Calculated properties

At the r²SCAN level, Sr$_{4}$SbTe$_{2}$Cl (I4/mmm, tetragonal) shows a formation energy per atom of -1.94 eV atom⁻¹. According to PET-OMAD-S (machine-learned potential), BaPd$_{2}$Au intermetallic (R$\bar{3}$m, rhombohedral) has a cell volume per atom of 24.0 Å³/atom. According to r²SCAN, ordered KTa$_{0.75}$Nb$_{0.25}$O$_{3}$ (Im$\bar{3}$m, cubic) has a cell volume per atom of 12.7 Å³/atom. According to MACE-MPA-0 (machine-learned potential), Sc$_{2}$GeO$_{5}$ (Cmc2$_{1}$, orthorhombic) (using the Sc$_{2}$SiO$_{5}$ cell parameters) has a lowest optical phonon frequency at Γ (imaginary shown as negative) of 30.36 cm⁻¹. According to MACE-MPA-0 (machine-learned potential), ZrZn2Sb (I-4m2) has a compression modulus of 99 GPa. At the PET-MAD-S 1.6+D3(BJ) (machine-learned potential) level, ordered In$_{0.5}$Ga$_{0.5}$At$_{3}$ (C2, monoclinic) (remark: without LO-TO splitting) shows a top zone-centre optical mode of 162 cm⁻¹. According to HSE06, Be$_{3}$Hg$_{2}$ZnS$_{6}$ (beryllium mercury zinc sulfide) (P3m1, trigonal) (under biaxial strain of -2.4% in the (0001) plane) has a theoretical energy band gap of 0.78 eV. According to PET-MAD-S 1.6 (machine-learned potential), Ca$_{2}$CN$_{2}$BrI (Cm, monoclinic) (remark: without LO-TO splitting) has a top zone-centre optical mode of 1990 cm⁻¹. At the r²SCAN level, KSr$_{2}$Nb$_{3}$O$_{10}$ (potassium strontium niobium oxide) (P4/mmm, tetragonal) shows an average electron effective mass of 0.44 m_0. According to r²SCAN, RbF2 (I4/mmm) (+1% uniaxial strain along [100]) has a lowest optical phonon frequency at Γ (imaginary shown as negative) of 94.53 cm⁻¹. According to rMS-RPBEl, Cs$_{2}$TaSI$_{5}$ (I4mm, tetragonal) has a cell volume per atom of 53.2 Å³/atom. At the r²SCAN level, LaLuNb2O8 (I-4) (remark: doubtful) shows an average electron effective mass of 2.40 m_0. At the LDA level, half-Heusler LiZnAs shows a cell volume per atom of 16.3 Å³/atom. At the HSE06 level, ordered Hf$_{0.75}$Zr$_{0.25}$AuAl (Imm2, orthorhombic) shows a formation energy per atom of -0.63 eV atom⁻¹. According to optB88-vdW, SrHN (I4mm, tetragonal) has a cell volume per atom of 14.5 Å³/atom. At the r²SCAN level, ordered Mg$_{0.5}$Zn$_{0.5}$O (I4$_{1}$/amd, tetragonal) (under biaxial strain of -1.5% in the (001) plane) shows a unit cell dimension a of 4.164 Å, a cell parameter along the c axis of 8.647 Å, a crystal density of 5.390 g cm⁻³, a mean NN distance of 2.083 Å, a distance from oxygen to the closest atom in its first coordination shell of 2.083 Å and a maximum distance from O to its first-shell neighbors of 2.213 Å. According to PBEsol, Cd4SSe3 (R3m) has a formation energy per atom of -0.58 eV atom⁻¹. At the PBEsol level, L10 CrPt (P4/mmm, tetragonal) shows a cell volume per atom of 13.4 Å³/atom. At the vdW-DF3-opt1 level, CaAlGa3 (I-4m2) shows a density of states N(E) averaged over approximately E$_{F}$ ± 0.2 eV of 0.260 states/eV per atom. According to N12-SX, Ge$_{4}$SF$_{6}$ (R3, rhombohedral) (external pressure of 1.5 GPa) has a theoretical energy band gap of 3.98 eV. According to PBEsol, YTiAl intermetallic (P4/nmm, tetragonal) (using the YHfAl cell parameters) has a density of states N(E) averaged over approximately E$_{F}$ ± 0.2 eV of 1.428 states/eV per atom, a direction-averaged Drude plasma frequency of 2.454 eV, a Drude ħω_p (ab-plane component) of 2.571 eV, an ω$_{p}$ ∥ c of 2.203 eV, a product of resistivity and electron mean free path, averaged over directions of 17.71 10⁻¹⁶ Ω m² and a basal-plane resistivity scaling figure of merit (ρ$_{0λ}$) of 17.12 10⁻¹⁶ Ω m². According to r²SCAN, SiTe2 (I-42d) (+0.8% uniaxial strain along [001]) has a strain energy E$_{s}$ of 0.080 meV/atom and a uniaxial stress σ (positive in tension) of 0.092 GPa. At the AM05 level, hexagonal Pd$_{2}$Ge (+3% equibiaxial strain in (0001), other strain components zero) shows a theoretical energy band gap of 0.00 eV. According to LDA, GaAlS$_{3}$ (gallium aluminum sulfide) (Cmc2$_{1}$, orthorhombic) (remark: doubtful) has an average electron effective mass of 0.43 m_0. At the optB86b-vdW level, hexagonal CdS (-2.25% strain along [1$\bar{1}$00], no Poisson relaxation) shows a theoretical smallest direct gap of 1.052 eV. When unstrained CdS (P63mc) is measured, the band gap is 2.42 eV. At the PET-OMAD-S (machine-learned potential) level, Pb$_{4}$SnS$_{3}$Se$_{2}$ (I4mm, tetragonal) shows an elastic stiffness c44 of 10.16 GPa, a ν (Hill average) of 0.305, an aggregate compressional wave velocity V$_{P}$ of 3.300 km s⁻¹, an isotropic aggregate V$_{S}$ of 1.747 km s⁻¹ and a Θ$_{D}$ (elastic) of 195.3 K. At the PBEsol level, Cu5Al (P-62m) shows a cell volume per atom of 11.7 Å³/atom. At the MACE-MPA-0 (machine-learned potential) level, ordered Mg$_{0.5}$Hg$_{0.5}$S$_{0.25}$Se$_{0.75}$ (P3m1, trigonal) shows a lowest optical phonon frequency at Γ (imaginary shown as negative) of 23.43 cm⁻¹. According to PBEsol, Ni4InGe3 (Im-3m) (on the lattice of Ni4AlGe3) has a density of states N(E) averaged over approximately E$_{F}$ ± 0.2 eV of 0.416 states/eV per atom and a maximum site-projected spin moment of 0.000 Bohr magnetons. According to r²SCAN, InGa$_{5}$Sb$_{6}$ (indium gallium antimonide) (P3m1, trigonal) has a formation energy per atom of -0.22 eV atom⁻¹. According to r²SCAN, Nb$_{2}$C (niobium carbide) (P$\bar{3}$m1, trigonal) (under uniaxial strain of -2.4% in the [0001] direction) (remark: without LO-TO splitting) has a top zone-centre optical mode of 618 cm⁻¹. At the r²SCAN level, GaBP$_{2}$ (R3m, rhombohedral) (under biaxial strain of +1% in the (10$\bar{1}$0) plane) shows a strain energy E$_{s}$ of 2.704 meV/atom and an average in-plane normal stress (+ tensile, − compressive) of 2.720 GPa.